* Ag1 Ba2 Cu1 Sb2 (space group P6̄m2), fixed Ba₂AgCuAs₂ cell: r2SCAN (remark: without LO-TO splitting) highest phonon wavenumber at q = 0 (without LO–TO splitting) 222 cm⁻¹
* H4 La2 Te1 (space group R3̄m): r2SCAN (remark: without LO-TO splitting) highest phonon wavenumber at q = 0 (without LO–TO splitting) 1009 cm⁻¹
* As2 Ca1 Si1 (space group I4̄2d): r2SCAN (remark: without LO-TO splitting) highest phonon wavenumber at q = 0 (without LO–TO splitting) 414 cm⁻¹
* Al1 Cu2 In1 S1 Se3 (space group P1): SevenNet-0 (machine-learned potential) (remark: without LO-TO splitting) highest phonon wavenumber at q = 0 (without LO–TO splitting) 372 cm⁻¹
* BaCu2As2 (space group P4/nmm): HISS (remark: without LO-TO splitting) highest phonon wavenumber at q = 0 (without LO–TO splitting) 182 cm⁻¹
* NiAs-type AlAs (space group P63/mmc): PBEsol (remark: without LO-TO splitting) highest phonon wavenumber at q = 0 (without LO–TO splitting) 384 cm⁻¹; vs experimental value: AlAs (zinc blende, F-43m): highest zone-centre phonon 363 cm⁻¹ (Raman)
* C1 Co1 N2 (space group P6₃/mmc), -3% (0001) biaxial strain: HSE06 (remark: without LO-TO splitting) highest phonon wavenumber at q = 0 (without LO–TO splitting) 2053 cm⁻¹
* B20 NiSi (space group P2₁3): PBEsol (remark: without LO-TO splitting) highest phonon wavenumber at q = 0 (without LO–TO splitting) 384 cm⁻¹; vs experimental value: NiSi (Pnma): highest zone-centre phonon 398 cm⁻¹ (film, Raman scattering at room temperature)
* SbGa3P4 (space group P3m1): r2SCAN (remark: without LO-TO splitting) highest phonon wavenumber at q = 0 (without LO–TO splitting) 369 cm⁻¹
* Ce1 Cu1 Ge1 (space group P6₃/mmc), +1.6% (0001) biaxial strain: PBEsol (remark: without LO-TO splitting) highest phonon wavenumber at q = 0 (without LO–TO splitting) 222 cm⁻¹
* Ge2 O1 (space group P3̄m1): HSE06 (remark: without LO-TO splitting) highest phonon wavenumber at q = 0 (without LO–TO splitting) 239 cm⁻¹
* Ni1 Si1 Ta1 (space group F4̄3m), -2% (001) biaxial strain: MACE-MPA-0 (machine-learned potential) (remark: without LO-TO splitting) highest phonon wavenumber at q = 0 (without LO–TO splitting) 328 cm⁻¹
* Hf1 P6 Sc3 Ti2 (space group C2/m): PET-OMAD-S (machine-learned potential) (remark: without LO-TO splitting) highest phonon wavenumber at q = 0 (without LO–TO splitting) 379 cm⁻¹
* Ba1 Si2 (space group P4₃32), -1.2% (001) biaxial strain: SOGGA (remark: without LO-TO splitting) highest phonon wavenumber at q = 0 (without LO–TO splitting) 393 cm⁻¹; vs experimental value: Ba1 Si2 (orthorhombic, Pnma): highest zone-centre phonon 486 cm⁻¹ (film, Raman microscopy)
* Br1 I1 O2 Y2 (space group P4mm): rVV10 (remark: without LO-TO splitting) highest phonon wavenumber at q = 0 (without LO–TO splitting) 513 cm⁻¹
* K1 Rh1 Te2 (space group R3̄m): r2SCAN (remark: without LO-TO splitting) highest phonon wavenumber at q = 0 (without LO–TO splitting) 194 cm⁻¹
* Hf1 N4 Ta1 Ti2 (space group Pmmm): PBEsol (remark: without LO-TO splitting) highest phonon wavenumber at q = 0 (without LO–TO splitting) 628 cm⁻¹
* Ga2 Se1 Te2 (space group R3̄m): r2SCAN+rVV10 (remark: doubtful: it relaxed to a cell whose proportions differ from the given one's by over 8%; without LO-TO splitting) highest phonon wavenumber at q = 0 (without LO–TO splitting) 184 cm⁻¹
* Ca1 Ir1 Ru1 Si2 (space group I4̄m2), fixed CaIrRuGe₂ cell: r2SCAN (remark: without LO-TO splitting) highest phonon wavenumber at q = 0 (without LO–TO splitting) 362 cm⁻¹
* Cd1 O3 Sr2 (space group P3̄m1): PET-OMAD-S (machine-learned potential) (remark: without LO-TO splitting) highest phonon wavenumber at q = 0 (without LO–TO splitting) 443 cm⁻¹
* Cu1 Ga1 Sc2 (space group P4/mmm): SG4 (remark: without LO-TO splitting) highest phonon wavenumber at q = 0 (without LO–TO splitting) 271 cm⁻¹
* Ga2 Pd3 (space group I4/mmm): PBEsol (remark: without LO-TO splitting) highest phonon wavenumber at q = 0 (without LO–TO splitting) 206 cm⁻¹
* N1 O1 Sb1 (space group Cc), +0.5% (001) biaxial strain: r2SCAN (remark: without LO-TO splitting) highest phonon wavenumber at q = 0 (without LO–TO splitting) 886 cm⁻¹
* Cu1 Mg3 Rh2 (space group Cmmm): PET-OMat-S (machine-learned potential) (remark: without LO-TO splitting) highest phonon wavenumber at q = 0 (without LO–TO splitting) 331 cm⁻¹
* F6 Os1 Rb1 (space group R3̄), fixed KOsF₆ cell: SevenNet-0 (machine-learned potential) (remark: without LO-TO splitting) highest phonon wavenumber at q = 0 (without LO–TO splitting) 609 cm⁻¹
* MgLaCu2Al (space group I-4m2): HSE06 (remark: without LO-TO splitting) highest phonon wavenumber at q = 0 (without LO–TO splitting) 282 cm⁻¹
* Cl1 Cu1 O2 Sr2 (space group R3̄m): PBEsol (remark: without LO-TO splitting) highest phonon wavenumber at q = 0 (without LO–TO splitting) 651 cm⁻¹
* ScSI (space group R-3m): rev-vdW-DF2 (remark: without LO-TO splitting) highest phonon wavenumber at q = 0 (without LO–TO splitting) 311 cm⁻¹
* Y2In (space group P63/mmc), +2.4% uniaxial strain along [1-100]: PBEsol (remark: without LO-TO splitting) highest phonon wavenumber at q = 0 (without LO–TO splitting) 167 cm⁻¹
* Pt3 Sn2 Sr1 (space group P6/mmm): HSEsol+SOC (remark: without LO-TO splitting) highest phonon wavenumber at q = 0 (without LO–TO splitting) 211 cm⁻¹
* Sc2PSb (space group P4/mmm): HSE06 (remark: without LO-TO splitting) highest phonon wavenumber at q = 0 (without LO–TO splitting) 288 cm⁻¹
* Cd7 S6 Se1 (space group R3m): PET-OMAD-S+D3(BJ) (machine-learned potential) (remark: without LO-TO splitting) highest phonon wavenumber at q = 0 (without LO–TO splitting) 305 cm⁻¹